DFT results

## wurtzite indium(III) nitride in No. 186
hybrid DFT (HSE06) results
calculated bandgap: 0.69 eV
experiment: band gap 0.7 eV (photoluminescence)

## Ga2Al3As3Sb2 in I-4m2, (100) surface, 8.3 Å film
hybrid DFT (HSE06) results
average nearest-neighbor distance: 2.504 Å
extent of the slab's atomic coordinates along the surface normal: 7.046 Å
smallest interatomic separation: 2.428 Å

## PtLi₈O₆ in No. 148, Mn_Li (12-fold site), 12.5% Mn
TPSS results
net spin magnetisation per cell: 4 μB
maximum atom-resolved spin moment: 3.453 μB

## Al₄Co₃Ni in No. 65
EAM (force field) results
cell volume per atom: 13.1 Å³/atom

## AlCl3 in R-3, sheet, 3 layers
rev-vdW-DF2 results
ionization potential (IP): 8.06 eV

## AuIn2 in Fm-3m, Hg substituting for Au, 1 in 8
DFT (r2SCAN) results
ΔE_sub: 0.92 eV

## Ru₂SrO₆ in No. 162, Mg_Sr, 25% Mg
DFT (r2SCAN) results
remark: doubtful: the cells may differ in a second way, such as a distortion that only some of them made, so their differences needn't come from the stated change
a-axis length: 5.125 Å
c-axis length: 5.069 Å
average nearest-neighbor distance at the 6-coordinate dopant site: 2.223 Å
volumetric strain based on volume per atom: -6.223 %

## W₅Ta₃(110) slab in No. 123, 4.5 Å film
hybrid DFT (HSE06) results
calculated bandgap: 0.00 eV

## Ag₂SrGeSi(100) slab in No. 107, 8.7 Å film
HISS results
work function φ: 3.73 eV

## Rh₆BaSi₄ in No. 187, Pb_Si (9-fold site), 1 in 12
optB88-vdW results
density of states within about 0.4 eV of the Fermi energy: 0.414 states/eV per atom

## Fr2NiCl6 in Fm-3m
r2SCAN+rVV10 results
remark: doubtful
orientationally averaged effective hole mass (harmonic average): 2.763 m_0

## Pt₄MoHfSi₆ in No. 6
DFT (PBEsol) results
density of states within about 0.4 eV of the Fermi energy: 0.275 states/eV per atom

## NiIrFeNb in No. 47, Li_Ni, 1 in 8
r2SCAN+rVV10 results
density of states within about 0.4 eV of the Fermi energy: 0.486 states/eV per atom
spin polarization P close to the Fermi level: -37.06 %
net spin magnetisation per cell: 13.85 μB
maximum atom-resolved spin moment: 2.473 μB

## monoclinic CaGe₂O₅, Cu_Ge (4-fold site), 1 in 8
DD-RSH-CAM results
calculated HOMO-LUMO gap: 3.519 eV
net spin magnetisation per cell: 3 μB
maximum atom-resolved spin moment: 1.035 μB

## TiGeO4 in I-4m2, (100) surface, 5.6 Å film
hybrid DFT (HSE06) results
E_vac − E_CBM: 3.80 eV

## Sb₃Te₂(112̄0) slab in No. 166, 10.5 Å film
SCAN+rVV10 results
remark: doubtful: it includes the strain energy of another functional's geometry
surface energy per unit area: 0.56 J/m^2

## KCsS in No. 129, Vac_Cs⁰, 24-atom cell
RS-DDH results
remark: doubtful: the run may have ended in a false, metastable or unconverged electronic or spin state
calculated HOMO-LUMO gap: 0.000 eV

## Mg₄Sr(110) slab in No. 87, 15.2 Å film
DFT (PBEsol) results
surface energy per unit area: 0.68 J/m^2

## BiSnAg₄ in No. 216, Hᵢ⁰, 24-atom cell
hybrid DFT (HSE06) results
density of states within about 0.4 eV of the Fermi energy: 0.285 states/eV per atom

## Cs2La2SnPbF12 in P3
DFT (PBEsol) results
CsLaPbF₆–CsLaSnF₆ mixing energy (P321 endmembers as reference): 1.288 meV/atom

## PdHf₂ in No. 227, Vac_Hf⁰ (6-fold site), 24-atom cell
DFT (r2SCAN) results
density of states within about 0.4 eV of the Fermi energy: 1.019 states/eV per atom

## TlHg₂WF₆ in No. 71, O_F (site 1 of 2), 1 in 18
DFT (r2SCAN) results
a-axis length: 5.997 Å
lattice parameter b: 7.578 Å
c-axis length: 9.553 Å
mean separation between the doped site and its nearest neighbour (NN): 1.714 Å
volumetric strain based on volume per atom: -0.174 %

## L21 InNi₂U
hybrid DFT (HSE06) results
density of states within about 0.4 eV of the Fermi energy: 0.959 states/eV per atom

## Ti3TaCoAl5 in P4mm, neutral Al vacancy (site 5 of 5), 40-atom cell
r2SCAN-L results
density of states within about 0.4 eV of the Fermi energy: 0.758 states/eV per atom